Computed values

| compound | space group | case | experiment | functional | remark | result |
|---|---|---|---|---|---|---|
| tetragonal NaCd2GaSe4 | I-42m | - | - | DD-r2SCANH | - | calculated Eg 2.5 eV |
| hexagonal YTi3 | P63/mmc | lattice fixed to that of YZr3 | - | GGA-PBEsol | - | bulk resistivity at room temperature 134 uOhm cm |
| tetragonal ordered Hf0.5Zr0.5GeO4 | I-4m2 | +1.6% biaxial strain parallel to (100) | - | r²SCAN | - | energy difference ΔE with respect to the unstrained lattice 8.839 meV atom⁻¹; mean in-plane stress (negative in compression) 7.337 GPa |
| α-Hf | - | biaxially strained by +1% in the (10-10) plane, cell otherwise fixed | - | HSEsol | without LO-TO splitting | top zone-centre optical mode 96 cm^-1 |
| tetragonal TaAu3 | I4/mmm | - | - | DFT-LDA | - | mean atomic volume 17 Å³/atom |
| tetragonal AgAlSe2 | P42/m | - | - | r²SCAN | - | formation energy per atom -0.7 eV/atom |
| tetragonal Sc3ZnAl2 | P4/mmm | -3% biaxial strain parallel to (110) | - | DFT-LDA | - | density of states N(E) averaged over approximately EF ± 0.2 eV 0.589 states/eV per atom; energy difference ΔE with respect to the unstrained lattice 22.27 meV atom⁻¹; mean in-plane stress (negative in compression) -7.063 GPa |
| rhombohedral ordered ScTe0.5S0.5 | R-3m | - | - | r²SCAN | - | volumetric mass density 4.868 g/cm³; mean nearest-neighbour distance 2.685 Å; unit-cell parameter a 3.880 Å; lattice constant c 19.59 Å; mean Sc-site bond distance (CN = 3) 2.585 Å |
| monoclinic GaIn4BAs6 | Cm | - | - | PET-OMat-S+D3(BJ) (machine-learned potential) | - | bulk modulus K 61 GPa |
| PtPdTe4 | P-3m1 | - | - | DFT-LDA | doubtful: the average over energy may be far from the value at the Fermi level itself, and can even change the other way | density of states N(E) averaged over approximately EF ± 0.2 eV 0.467 states/eV per atom |
| hexagonal Zr6GaSi | P-6m2 | - | - | PET-OMat-S (machine-learned potential) | without LO-TO splitting | top zone-centre optical mode 231 cm^-1 |
| orthorhombic CdSn3O4 | Amm2 | -1% biaxial strain parallel to (001) | - | rVV10 | - | density of states N(E) averaged over approximately EF ± 0.2 eV 0.049 states/eV per atom; energy difference ΔE with respect to the unstrained lattice 1.463 meV atom⁻¹; mean in-plane stress (negative in compression) -1.299 GPa |
| monoclinic ordered TaAl0.25Ga0.75B | Cm | - | - | MACE-MPA-0 (machine-learned potential) | - | G_Hill 97.98 GPa; E_VRH 252.9 GPa; highest Γ-point phonon frequency of the simulation cell 741.9 cm^-1; alloy formation enthalpy from the Cmcm parent compounds TaAlB and TaGaB -0.702 meV atom⁻¹; VRH Poisson's ratio 0.290; isotropic aggregate VP 5.498 km/s |
| AgLi2LaP2 | P-3m1 | +3% uniaxial strain along [0001] | - | HSE | - | mean ε_trans -0.574 % |
| tetragonal NaLiSeO4 | I-4 | - | - | SevenNet-l3i5 (machine-learned potential) | - | mean atomic volume 16 Å³/atom |
| orthorhombic ordered Mg0.2Cd0.4Zn0.4S | Imm2 | - | - | GGA-PBEsol | - | hole eff. mass (directional harmonic avg.) 0.452 m_e; G_Hill 22.55 GPa; E_VRH 60.80 GPa; VRH Poisson's ratio 0.348; isotropic aggregate VP 4.868 km/s |
| orthorhombic HfGe2 | Fddd | - | - | r²SCAN | - | volumetric mass density 10.19 g/cm³; mean nearest-neighbour distance 2.709 Å; unit-cell parameter a 5.213 Å; lattice constant b 8.912 Å; lattice constant c 9.082 Å; mean Hf-site bond distance (CN = 10) 2.889 Å |
| tetragonal RuSn2 | I4/mcm | +1% biaxial strain parallel to (110) | unstrained RuSn2 (I4/mcm): a = 6.389, c = 5.693 Å (diffraction) | r²SCAN | - | unit-cell parameter a 6.390 Å; lattice constant c 5.825 Å; volumetric mass density 9.456 g/cm³; mean nearest-neighbour distance 2.794 Å; minimum first-shell coordination distance d_min of Sn 2.786 Å; longest center-to-vertex distance in the Sn coordination polyhedron 3.587 Å |
| CdZnSi2As4 | I-4 | - | - | PBE0 | - | elastic tensor component C33 104.9 GPa; elastic tensor component C44 54.93 GPa; VRH Poisson's ratio 0.260; isotropic aggregate VP 5.129 km/s; transverse acoustic velocity vT in polycrystalline form 2.921 km/s; Debye temperature from elastic wave velocities 341.0 K |
| InGa3N4 | Pmm2 | - | In0.25Ga0.75N (alloy, P63mc): thermal conductivity 2.8 W/(m K) (film, 608 nm, 295 K, time-domain thermoreflectance) | PET-OMat-S (machine-learned potential) | - | κl,avg (300 K) 74.24 W/m·K; lattice thermal conductivity (κxx + κyy + κzz)/3 at 300 K with one isotope per element 83.94 W/m·K |
| tetragonal TiSnO4 | I41md | - | - | r²SCAN | doubtful: two programs disagree under PBEsol | low-frequency dielectric constant 98 |
| monoclinic Ga4Se3S2 | C2/m | - | - | HSE | - | density of states N(E) averaged over approximately EF ± 0.2 eV 0.170 states/eV per atom |
| hexagonal TaAuCo | P63/mmc | - | - | HSE | without LO-TO splitting | top zone-centre optical mode 214 cm^-1 |
| tetragonal TaNiTi2 | P4/mmm | - | - | r²SCAN | - | density of states N(E) averaged over approximately EF ± 0.2 eV 0.805 states/eV per atom; mean Fermi speed 2.585 10⁵ m/s; polarization-averaged intraband plasma energy 3.449 eV; intraband plasma energy for polarisation parallel to the basal plane 3.591 eV; free-carrier plasma energy in the c direction 3.146 eV; direction-averaged ρλ 14.27 10⁻¹⁶ Ω m² |
| orthorhombic Ca2SnSe2S | Imm2 | - | - | r²SCAN | - | hole eff. mass (directional harmonic avg.) 0.261 m_e |
| monoclinic Rb2CaThTe4 | P2/m | - | - | optB88-vdW | - | mean atomic volume 39 Å³/atom |
| rhombohedral CsRbHBr | R3m | - | - | GGA-PBEsol | - | highest Γ-point phonon frequency of the simulation cell 521.7 cm^-1 |
| Ni2Au | I4/mmm | - | - | GGA-PBEsol | - | lowest zone-center optical phonon frequency (negative if imaginary) 126.3 cm^-1 |
| CuCdGaS3 | Cm | +1.5% biaxial strain in the (001) plane | - | r²SCAN | - | mean atomic volume 21 Å³/atom |
| rhombohedral ordered Sn0.5Ge0.5S0.25Se0.75 | R3m | +0.75% axial strain in the [11-20] direction | - | MACE-MPA-0 (machine-learned potential) | doubtful: it relaxed to a cell whose proportions differ from the given one's by over 8%; without LO-TO splitting | top zone-centre optical mode 215 cm^-1 |
| monoclinic Pt2AgAu | P2/m | - | - | GGA-PBEsol | - | mean atomic volume 16 Å³/atom |
| tetragonal Ta3Si2 | P4/mbm | - | - | rMS-RPBEl | - | mean atomic volume 16 Å³/atom |